Computed values

Experimentally, PbS (Fm-3m) has a shear modulus of 32.6 GPa (galena, 293 K), a Young's modulus of 68.95 GPa (polycrystal, PECS sintered, resonant ultrasound spectroscopy), a C11 of 127 GPa (rock salt, 300 K), a C12 of 29.8 GPa (300 K), a C44 of 24.8 GPa (cubic) and a Poisson's ratio of 0.27 (cubic, polycrystal, 293 K).
Q: What does LDA give for galena (PbS) (Fm-3m) (relaxed from the rocksalt structure)?
A: The VRH shear modulus G is 35.12 GPa, the modulus of elasticity (Hill average) is 89.73 GPa, the C11 is 168.0 GPa, the C12 is 16.73 GPa, the C44 is 19.80 GPa and the νH is 0.277.

In the lab, BaS (Fm-3m) shows a band gap of 3.81 eV (an indirect gap, at an unstated temperature).
Q: What does GW (G0W0@PBE) give for rock-salt BaS?
A: The calculated band gap Eg is 3.50 eV.

Q: What does CHGNet 0.3.0 (machine-learned potential) give for zinc-blende ZnTe ((111) biaxial strain, ε = -0.5%)?
A: The strain energy Es is 0.200 meV per atom and the half-trace of the in-plane stress tensor (compression negative) is -0.216 GPa.

Q: What does PBEsol give for AlInN2 (P3m1) ((10-10) biaxial strain, ε = -1.2%)?
A: The mean atomic volume is 12.7 Å^3/atom.

Experimentally, HfPd2In (Fm-3m) has a band gap of 0 eV (Heusler, a metal, no gap).
Q: What does PBEsol give for HfPd2In (Fm-3m)?
A: The calculated band gap Eg is 0.00 eV.

Task: estimate the PBE result for YTaO4 (I-4m2) (remark: doubtful).
Answer: conduction-band effective mass 0.50 m_0

Q: What does LDA give for CaAl2Si2-type Mg2BaAs2?
A: The conduction-band effective mass is 0.33 m_0.

Measurements on Ni3Zr (P63/mmc) find a volume of 13.13 Å³/atom (diffraction).
Task: estimate the EAM (force field) result for D019 Ni3Zr.
Answer: mean atomic volume 12.8 Å^3/atom

Task: estimate the r2SCAN+rVV10 result for NiSb (P6_3/mmc) (at the lattice parameters of NiAs) (remark: doubtful).
Answer: average electron speed at the Fermi level 9.523 10⁵ m/s

Q: What does LDA give for ZnBeS2 (P-4m2) (ε_[100] = -1.2%, uniaxial)?
A: The mean atomic volume is 16.0 Å^3/atom.

When BAs (F-43m) is measured, the volume is 13.63 Å³/atom (diffraction).
Task: estimate the PET-OMAD-S (machine-learned potential) result for wurtzite BAs (P6_3mc).
Answer: mean atomic volume 13.7 Å^3/atom

When unstrained AlN (2H wurtzite, P63mc) is measured, the band gap is 6.3 eV (direct).
Q: What does HSE06 give for wurtzite AlN (ε_[11-20] = +1%, uniaxial)?
A: The calculated minimum direct band gap is 5.463 eV.

Q: What does LDA give for B2AsSb (R3m) (P = 2 GPa)?
A: The conduction-band effective mass is 0.30 m_0.

Q: What does MS2 give for LiNa3H4 (Pm-3m)?
A: The conduction-band effective mass is 0.63 m_0.

Task: estimate the PBE result for AlGaN2 (R-3m) (at the lattice parameters of ScAlN2).
Answer: calculated band gap Eg 1.60 eV

Q: What does PBEsol give for Heusler AlNi2Hf (Fm-3m)?
A: The bulk modulus K is 175 GPa.

Task: estimate the PET-OMAD-S (machine-learned potential) result for MoSrS4 (I4_1/a).
Answer: C44 14.75 GPa, νH 0.358, longitudinal sound speed in the polycrystalline material 3.879 km s⁻¹, shear sound speed (polycrystalline) 1.822 km s⁻¹ and elastic-constant Debye temperature TD 209.3 K

In experiments on Mg3Sb2 (P-3m1), the thermal conductivity is 1.4 W/(m K) (300 K, lattice part, p-type, approximate), the thermal conductivity is 1.55 W/(m K) (single crystal, in the basal plane, steady state below 300 K) and the thermal conductivity is 1.4 W/(m K) (300 K, lattice part, undoped p-type, approximate).
Task: estimate the PBEsol result for trigonal Mg3Sb2.
Answer: lowest ω_opt(Γ) (< 0 if imaginary) 75.15 cm⁻¹, isotropic average of the lattice thermal conductivity tensor at 300 K 1.655 W/(m K), lattice contribution to the thermal conductivity normal to the c axis at 300 K 1.648 W/(m K), c-axis lattice thermal conductivity at 300 K 1.671 W/(m K) and lattice thermal conductivity (κxx + κyy + κzz)/3 at 300 K with one isotope per element 1.663 W/(m K)

Experiment gives LiIrAl2 (Fm-3m) a volume of 13.54 Å³/atom (diffraction).
Q: What does PET-OMAD-S (machine-learned potential) give for LiIrAl2 (Fm-3m)?
A: The mean atomic volume is 13.4 Å^3/atom.

Q: What does PBE give for SnGaSrH (P3m1) (at the lattice parameters of SrGaGeH) (remark: doubtful: the gap is so narrow that the bands may be crossed or inverted)?
A: The calculated band gap Eg is 0.06 eV.

Measurements on unstrained NiS (hexagonal NiAs-type, low-temperature phase, P63/mmc) find a band gap of 0.15 eV (single crystal, optical reflectivity).
Q: What does LDA give for α-NiS (P6_3/mmc) (-2.4% axial strain along [1-100] at fixed cross-section)?
A: The calculated band gap Eg is 0.00 eV.

Q: What does PBEsol give for V2LuYO8 (I-4m2)?
A: The density is 5.288 g/cm3, the mean NN distance is 1.802 Å, the lattice parameter a is 7.063 Å, the unit cell dimension c is 6.217 Å, the mean Lu–neighbor distance (8 nearest neighbors) is 2.326 Å and the mean Y–neighbor distance (8 nearest neighbors) is 2.345 Å.

Q: What does PBEsol give for Sr2PBr (R-3m)?
A: The formation energy from the elements is -1.64 eV atom⁻¹.

Task: estimate the PBEsol result for famatinite (Cu3SbS4) (P = 4 GPa).
Answer: D(E) averaged from about 0.2 eV below to about 0.2 eV above EF 0.214 states/eV per atom